formula  space group  case  method  remark  result  experimental value
HfTiS3Se  #8  -  r²SCAN+D3(BJ)  -  V/N 21.5 Å³ per atom  -
LiIn2S3I  Cm  on the lattice of LiIn2Se3I  HSE  doubtful  reciprocal of the direction-averaged inverse hole effective mass 1.152 m₀  -
MgYAu2  #38  -  GGA-PBEsol  -  calculated electronic band gap 0.00 eV  -
BaLaAlO4  I4mm  -  GGA-PBEsol  -  bulk modulus K 147 GPa  -
Al3N2P  #36  -  SCAN+rVV10  -  calculated electronic band gap 2.99 eV  -
WMo2S2Se4  #8  -1.2% biaxial strain in the (001) plane  rev-vdW-DF2  -  total energy per atom referenced to zero strain 2.363 meV/atom; average in-plane normal stress (+ tensile, − compressive) -1.509 GPa  -
In2Al4N3P3  #156  -  GGA-PBEsol  -  near-Fermi-level density of states (DOS, window half-width ≈ 0.4 eV) 0.059 states/eV per atom  -
W2TiS2Se4  #156  -  r²SCAN+D3(BJ)  -  ΔHf -0.87 eV atom⁻¹  -
MoP  P63/mmc  -  DFT-LDA  -  V/N 13.9 Å³ per atom  MoP (P-6m2): volume = 14.35 Å³/atom (diffraction)
HfMnCoPt  #47  on the lattice of VMnCoPt  r²SCAN  doubtful  orbital moment m_orb of the most strongly magnetic element 0.004 Bohr magnetons  -
Cs2LiCrH6  P-3m1  -  HSE  -  maximum local spin moment 2.989 Bohr magnetons  -
Ti2MnIr2NiAl2  P-4m2  -  DFT-LDA  -  near-Fermi-level density of states (DOS, window half-width ≈ 0.2 eV) 0.439 states/eV per atom  -
Mg3Y3Au2Cu  P-62m  +2.4% biaxial strain in the (11-20) plane, other dimensions held  GGA-PBEsol  -  near-Fermi-level density of states (DOS, window half-width ≈ 0.2 eV) 0.801 states/eV per atom; total energy per atom referenced to zero strain 11.84 meV/atom; average in-plane normal stress (+ tensile, − compressive) 3.530 GPa  -
VGe2 (vanadium digermanide)  #180  +2.4% biaxial strain in the (11-20) plane  r²SCAN  -  cell length c 6.721 Å; D_calc 7.264 g/cm^3; average nearest-neighbor distance 2.627 Å; shortest V–X distance (X in the first shell) 2.635 Å; distance from V to its farthest first-shell neighbor 2.848 Å; perpendicular strain ε⊥ along the (11-20) normal -1.067 %  VGe2 (C40 (CrSi2 type), P6222): a = 4.806, c = 6.634 Å (metastable, synthesized at high pressure, X-ray powder diffraction)
84R-carborundum  -  -  GAM  -  ΔHf -0.09 eV atom⁻¹  SiC (phase not stated): formation enthalpy = -15 kcal/mol (298 K)
LiZr3O6  #8  -  r²SCAN  -  avg. NN distance at the Zr site (6 neighbors) 2.140 Å  -